At the rev-vdW-DF2 level, a Te_S center in alpha-GeS (1 in 16) shows an energy of substitution of 0.97 eV.
According to PET-MAD-S 1.6+D3(BJ) (machine-learned potential), a two-dimensional crystal of 3R-WS2 (1 layer) has a cleavage energy Ecl of 0.51 J m⁻².
According to PBEsol, a (010) slab of AlIn4P3As2 (Cm) (6.2 Å film) has an electron affinity χ of 4.73 eV.
According to PET-OMat-S (machine-learned potential), BiSbTe3 (R3m) (remark: doubtful: it includes the strain energy of another functional's geometry) has a formation energy per atom of -0.16 eV/atom.
According to r2SCAN, a (10-10)-oriented film of InSb (about 12 Å thick, with Bi for the outermost Sb) has an ionization potential of 4.27 eV.
According to PBE, a (100) slab of CdBa2As2 (Cmc2_1) (6.8 Å film) has an electron affinity χ of 2.69 eV.
According to LDA, the (010) surface of Ti2N2O (Cmc21) (9.0 Å film) has an electron affinity χ of 2.89 eV.
According to PBE, AlInScN3 (Cc) (remark: doubtful) has a hole effective mass mh* harmonically averaged over directions of 1.606 m_0.
At the PET-OMat-S (machine-learned potential) level, CdTi5Y3Si6 (P31m) shows a formation energy per atom of -0.38 eV/atom.
According to PBE, a neutral O_i center in ZrHfS3Se (P3m1) (24-atom cell) has a calculated largest Eg near the Fermi energy of 0.561 eV and a calculated energy gap between occupied and unoccupied states of 0.561 eV.
According to PBEsol, a Ni_Co center in Co2ScSi2 (I4/mmm) (1 in 10) has an average DOS within approximately ±0.4 eV of the Fermi level of 0.578 states/eV per atom.
According to PBEsol, a neutral V_Si center (site 2 of 2) in Ti3NbSi4 (Pmmm) (under -1.2% of biaxial strain in the (001) plane (on the ordered crystal's own axes), 32-atom cell, from the pure elements) has an E_form of 2.25 eV.
At the r2SCAN+rVV10 level, a (0001) slab of SiSn (P-6m2) (7.0 Å film, hydrogen-capped) shows a calculated smallest valence-to-conduction band gap at the same k-point of 0.636 eV.
At the MS2 level, a neutral V_W center (site 1 of 2) in W2LaNaO8 (C2) (24-atom cell) shows a total magnetic moment per cell of 2 μ_B and a largest single-site spin moment (m_max) of 0.429 μ_B.
According to PBEsol, an Y_Zr center (site 1 of 2) in Zr3HfO8 (I-42m) (1 in 12) (remark: doubtful: the moment doesn't fit the electron count, so bands are partly filled on this k-mesh) has a total magnetic moment per cell of 0.894 μ_B and a largest single-site spin moment (m_max) of 0.048 μ_B.
At the PBEsol level, a (11-20) slab of AgCd (P-6m2) (6.0 Å film) (remark: doubtful) shows an average DOS within approximately ±0.2 eV of the Fermi level of 0.319 states/eV per atom.
At the PBE+D3(BJ) level, zinc-blende BeSe (F-43m) shows an effective mass of electrons of 0.35 m_0.
At the PBE level, a Cd_In center in NaCl-type InP (1 in 16) (remark: doubtful) shows an average DOS within approximately ±0.4 eV of the Fermi level of 0.518 states/eV per atom.
According to PET-OMat-S+D3(BJ) (machine-learned potential), a neutral Bi_Zr center in half-Heusler BiCoZr (48-atom cell, from the pure elements) has an E_form of 2.71 eV.
At the PBE level, Sn substituting for V in SbVSe4 (P-6m2) (under +2% of biaxial strain in the (0001) plane (on the ordered crystal's own axes), 1 in 4) shows an average DOS within approximately ±0.4 eV of the Fermi level of 0.543 states/eV per atom, a DOS spin polarization near EF of 13.54 % and a largest single-site spin moment (m_max) of 1.526 μ_B.
At the PBEsol level, a (010) slab of InCuTe2 (C2/m) (8.3 Å film) (remark: doubtful: it includes the strain energy of another functional's geometry) shows a specific surface energy of 0.44 J m⁻².
At the PBEsol level, O substituting for N (next to 4 Nb and 2 Ta) in Ta2NbN3 (Amm2) (1 in 15) shows a cell parameter a of 2.871 Å, a unit-cell parameter b of 2.929 Å, a unit-cell parameter c of 15.21 Å, a mean dopant–neighbour distance over the 6 closest atoms of 2.236 Å and an atomic volume change ΔΩ/Ω0 of 0.083 %.
According to WC, Sb4SeTe5 (C2/m) (remark: doubtful: it includes the strain energy of another functional's geometry) has a formation energy per atom of -0.15 eV/atom.
At the PBEsol level, a (11-20) slab of In5P2AsSb2 (R3m) (6.5 Å film) shows an ionization potential of 4.91 eV.
According to SevenNet-l3i5+D3(BJ) (machine-learned potential), PbSn2MgO4 (I4mm) has a formation energy per atom of -1.53 eV/atom.
According to LDA, a (010) slab of RhCeAs (Pnma) (8.6 Å film) has an average nearest-neighbour interatomic distance of 2.519 Å, a z_max − z_min of the slab's atomic positions of 6.836 Å and a closest atom–atom distance of 2.450 Å.
At the r2SCAN+rVV10 level, a neutral V_Sn center in SnPb2I6 (P-3m1) (36-atom cell) shows a largest single-site spin moment (m_max) of 0.158 μ_B.
At the r2SCAN+D3(BJ) level, a two-dimensional crystal of 2H-SnS2 (P-3m1) (3 layers) shows an ionization potential of 6.98 eV. When SnS2 (P-3m1) is measured, the ionisation energy is 6.44 eV (single crystal, 300 K, slight surface contamination, possible band bending, XPS).
According to rVV10, CoC2N2S2 (C2/m) has a cell volume per atom of 15.3 Å^3/atom. As measured, it has a volume of 16.55 Å³/atom (2 K, diffraction).
At the PET-MAD-S 1.6 (machine-learned potential) level, a neutral V_Sr center in Ga2SrH2 (P-3m1) (30-atom cell, from the pure elements) shows an E_form of 3.41 eV.
According to LDA, a (101) slab of Pt3Co2Rh (P4/mmm) (10.6 Å film) has a net spin moment of 0.83 Bohr magnetons per atom.
According to PBEsol, a two-dimensional crystal of Sn3TiS7Se (Cm) (1 layer) has an electron affinity χ of 6.05 eV.